Computed values

With DFT (r2SCAN), we obtain for monoclinic Na₄H₄TeSSe₂ in Cm (remark: without LO-TO splitting) a highest optical phonon frequency at Γ of 2590 cm^-1.

Calculations on orthorhombic Ni₅Ag₃ in Cmmm with DFT (r2SCAN) yield a lowest optical phonon frequency at Γ (imaginary shown as negative) of 71.20 cm^-1.

Calculations on BaNa2SnS2Se2 in C2 with DFT (r2SCAN) yield a mh* (harmonic average over directions) of 1.167 m_e, a VRH shear modulus G of 10.67 GPa, a VRH-averaged elastic modulus E of 28.62 GPa, a Poisson's ratio from the Hill-averaged bulk and shear moduli of 0.341 and an aggregate compressional wave velocity VP of 3.401 km s⁻¹.

Calculations on rhombohedral BaCu₂In in R3̄m with PET-OMat-S (machine-learned potential) yield a lowest optical phonon frequency at Γ (imaginary shown as negative) of 46.06 cm^-1.

With DFT-PBEsol, we obtain for rhombohedral SrMgTl₂Cl₆ in R3̄ a cell volume per atom of 28.1 Å³/atom.

Calculations on monoclinic lanthanum niobate in C2/m with hybrid DFT (HSE06) (remark: doubtful: it includes the strain energy of another functional's geometry) yield an E_form of -3.15 eV atom⁻¹.

Calculations on β-Ge3N4 in P63/m (+2.4% shear strain between [1-100] and [11-20]) with DFT (r2SCAN) yield a lowest optical phonon frequency at Γ (imaginary shown as negative) of 112.4 cm^-1, an average ε∞ of 4.778 and a n∞ (orientational average) of 2.186. Experimentally, unstrained Ge3N4 (Fd-3m) has a refractive index of 2.4 (Brillouin scattering combined with laser ultrasonics).

Calculations on magnesium aluminum oxide spinel in Fd3̄m (+1.2% uniaxial strain parallel to [111]) with MACE-MPA-0 (machine-learned potential) yield an E(ε) − E(0) of 1.453 meV per atom and a uniaxial stress σ (positive in tension) of 3.997 GPa.

Calculations on rhombohedral CdZn₃Se₂Te₂ in R3m (+0.75% uniaxial strain parallel to [112̄0]) with DFT (r2SCAN) yield an E(ε) − E(0) of 0.287 meV per atom and a uniaxial stress σ (positive in tension) of 0.447 GPa.

Calculations on tetragonal LaScO₂S in P4mm with DFT-PBEsol yield a bulk elastic modulus of 99 GPa.

With PET-MAD-S 1.6 (machine-learned potential), we obtain for Au5In in P-62m (remark: without LO-TO splitting) a highest optical phonon frequency at Γ of 129 cm^-1.

With DFT (r2SCAN), we obtain for tetragonal Ti₂Au₄Ni₂B in I4/mmm a net magnetization of 0.42 μ_B/atom.

With AM05, we obtain for zinc-blende SiGe a cell volume per atom of 21.7 Å³/atom.

Calculations on tetragonal PdNiCuIn in I4̄m2 with rMS-RPBEl yield an E_form of -0.22 eV atom⁻¹.

Calculations on trigonal Ga₆PAs₂Sb₃ in P3m1 with hybrid DFT (HSE06) (remark: doubtful: it includes the strain energy of another functional's geometry) yield an E_form of -0.31 eV atom⁻¹.

Calculations on tetragonal AgLiHgSiS₄ in I4̄ with hybrid DFT (HSE06) yield a lowest optical phonon frequency at Γ (imaginary shown as negative) of 39.56 cm^-1.

With DFT-PBEsol, we obtain for NaKTa2S4 in P-3m1 (remark: without LO-TO splitting) a highest optical phonon frequency at Γ of 390 cm^-1.

Calculations on tetragonal NbCu in P4/mmm with DFT-PBEsol yield a θD^el of 356.4 K.

With r2SCAN+D3(BJ), we obtain for trigonal HfSSe in P3m1 (remark: without LO-TO splitting) a highest optical phonon frequency at Γ of 322 cm^-1.

With DFT (r2SCAN), we obtain for Ti2Ge2O7 in C2/m (remark: doubtful: it relaxed to a cell whose proportions differ from the given one's by over 8%; without LO-TO splitting) a highest optical phonon frequency at Γ of 1044 cm^-1.

Calculations on tetragonal Zr₈CuAgGa₂ in P422 with HISS yield a cell volume per atom of 20.3 Å³/atom.

Calculations on MgAl2SnO6 in R3 (+0.5% biaxial strain in the (0001) plane) with PBE0-1/3 yield a theoretical smallest valence-to-conduction band gap at the same k-point of 6.736 eV.

Calculations on hexagonal NaZnAs in P6₃mc with hybrid DFT (HSE06) yield a theoretical smallest valence-to-conduction band gap at the same k-point of 1.030 eV.

With SevenNet-0 (machine-learned potential), we obtain for cubic Cs₃SO₄H in P4̄3m an E_form of -1.48 eV atom⁻¹.

With DFT (r2SCAN), we obtain for monoclinic Ge₂N₂O in Cc (remark: doubtful: two programs disagree under PBEsol) an E_form of -0.62 eV atom⁻¹.

With HSEsol, we obtain for monoclinic Ca₂NbN₃ in C2/c a theoretical smallest valence-to-conduction band gap at the same k-point of 2.524 eV, a mh* (harmonic average over directions) of 0.554 m_e, a VRH shear modulus G of 56.87 GPa, a VRH-averaged elastic modulus E of 149.1 GPa, a Poisson's ratio from the Hill-averaged bulk and shear moduli of 0.311 and an aggregate compressional wave velocity VP of 7.215 km s⁻¹.

Calculations on rhombohedral SnPbSi₂ in R3m with PET-OMat-S (machine-learned potential) yield a bulk elastic modulus of 43 GPa.

Calculations on monoclinic Ag₆CuNiIn₄ in Cm with DFT (r2SCAN) yield a cell volume per atom of 17.7 Å³/atom.

Calculations on orthorhombic NiCu₂Al₃ in Cmmm with DFT-PBEsol yield an electrical resistivity at 300 K of 7.0 μΩ cm.

With DFT-PBEsol, we obtain for Be5Pd in F-43m a cell volume per atom of 8.8 Å³/atom.

Calculations on rhombohedral TiNb₂B₆ in R3̄m with hybrid DFT (HSE06) yield a cell volume per atom of 8.9 Å³/atom.

With WC, we obtain for trigonal Ba₂ZnAu in P3m1 an E_form of -0.12 eV atom⁻¹.